* rhombohedral MoSTe (R3m), (0001) plane strained biaxially by +2%, remaining dimensions unchanged: HSE06+D3(BJ) calculated minimum vertical band gap 1.652 eV
* trigonal NaAlS2 (P-3m1): HSE06 calculated minimum vertical band gap 4.266 eV
* tetragonal NaInSiO4 (I-4): HSE06 calculated minimum vertical band gap 4.897 eV
* trigonal Ti2CN4 (P-3m1), at the lattice parameters of Hf2CN4: DD-RSH-CAM calculated minimum vertical band gap 2.692 eV
* rhombohedral NaIrSe2 (R3m): GW (G0W0 from r2SCAN) calculated minimum vertical band gap 1.473 eV
* Ca2PdO4 (Cmmm): HSE12s calculated minimum vertical band gap 3.564 eV
* Sn2SSe3 (P-1): MS1 calculated minimum vertical band gap 0.839 eV
* hexagonal boron nitride (BN) (P-6m2), -1.5% [1-100] uniaxial strain: r2SCAN calculated minimum vertical band gap 5.171 eV; vs measured: BN (hexagonal (layered), P63/mmc): smallest direct gap = 6.42 eV (film, 300 K, photocurrent excitation spectroscopy)
* trigonal Pd3PtAg2S6 (P-3m1), pressure: 16 GPa: r2SCAN calculated minimum vertical band gap 0.289 eV
* tetragonal HgPbS2 (P-4m2), pressure: 2 GPa: PBEsol calculated minimum vertical band gap 0.919 eV
* GeSi2 (P-3m1), +0.5% biaxial strain in the (0001) plane: PBEsol calculated minimum vertical band gap 1.040 eV
* beta-tellurium trioxide, (11-20) plane strained biaxially by -4.5%, remaining dimensions unchanged: evGW0@PBEsol calculated minimum vertical band gap 4.191 eV
* CsRb3Tl2In2Te4 (Pm): PBEsol calculated minimum vertical band gap 1.285 eV
* tetragonal BeZnSi2Sb4 (I-4): HSE06 calculated minimum vertical band gap 1.445 eV, mh* (harmonic average over directions) 0.164 m_e
* Zn2STe (P3m1), -1.5% uniaxial strain along [0001]: sX-LDA calculated minimum vertical band gap 1.001 eV
* orthorhombic PbCd2S3 (Imm2), uniaxial strain ∥ [001]: +4.5%, transverse dimensions constant: PBEsol calculated minimum vertical band gap 1.953 eV
* monoclinic AuBO2 (C2/m), at the lattice parameters of AgBO2: HSE12s calculated minimum vertical band gap 2.612 eV
* rhombohedral RbGaC2O6 (R-3): DD-r2SCANH calculated minimum vertical band gap 9.237 eV
* orthorhombic LiCaN (Pnma): HSE12 calculated minimum vertical band gap 2.685 eV
* MgHg3S3Se (R3m): HSE06 calculated minimum vertical band gap 0.506 eV
* trigonal Al3AsSb2 (P3m1): HSE06 calculated minimum vertical band gap 1.099 eV, mh* (harmonic average over directions) 0.215 m_e
* Sr2HgMoO6 (I4/m): HSE06 calculated minimum vertical band gap 2.896 eV
* rhombohedral LuInSe2 (R3m), under biaxial strain of -1% in the (0001) plane: OFR2 calculated minimum vertical band gap 1.906 eV
* gahnite (zinc aluminate), under biaxial strain of -1.5% in the (001) plane: SCAN calculated minimum vertical band gap 4.808 eV